DFT results

Calculations on neutral antisite Mo on the Se sublattice in Mo$_{2}$S$_{2}$SeTe (P3m1, No. 156) (simulation box of 24 atoms) with DFT-PBEsol yield a calculated gap between filled and empty levels of 0.000 eV. Calculations on InPbTe$_{2}$ (11-20) (R-3m, No. 166) (6.8 Å thin film) with PET-OMAD-S (machine-learned potential) yield a surface energy of 0.41 J/m². With DFT-PBEsol, we obtain for a Ga-on-Al substitution (site 2 of 4) in kyanite (Al$_{2}$SiO$_{5}$) (P-1, No. 2) (on 1 of 8 sublattice sites) a calculated widest gap near the Fermi level of 5.138 eV and a calculated gap between filled and empty levels of 5.138 eV. In experiments on undoped Al2SiO5 (kyanite, P-1), the band gap is 9.4 eV (300 K, normal-incidence specular reflectance). Calculations on MnFe$_{2}$Ni$_{3}$ (110) (Pmmm, No. 47) (6.1 Å thin film) with DFT (r2SCAN) yield a work function of 4.78 eV. Calculations on Ba$_{2}$OS (P3m1, No. 156) with DFT-PBE yield a lattice constant a of 4.612 Å, a lattice constant c of 7.552 Å, a density of 3.852 g/cm³, a mean distance to the nearest neighbour of 2.703 Å and a shortest distance between two atoms of 2.555 Å. Calculations on rutile TiO$_{2}$ (P4$_{2}$/mnm, No. 136) with Buckingham (force field) yield a volume of 10.1 Å³ per atom. Measurements on it find a volume of 10.40 Å³/atom (diffraction). With DFT (LDA), we obtain for an isolated sheet of WMoO$_{6}$ (Pm, No. 6) (layer count 2) a calculated smallest direct gap of 1.542 eV. With DFT-PBE, we obtain for SrCa$_{3}$Hg$_{2}$Sn$_{2}$ (P-4m2, No. 115) a density of 5.923 g/cm³, a mean distance to the nearest neighbour of 3.352 Å, a lattice constant a of 5.534 Å, a lattice constant c of 7.749 Å, a mean distance from Sr to its 8 nearest neighbours of 3.427 Å and a mean distance from Ca to its 8 nearest neighbours of 3.363 Å.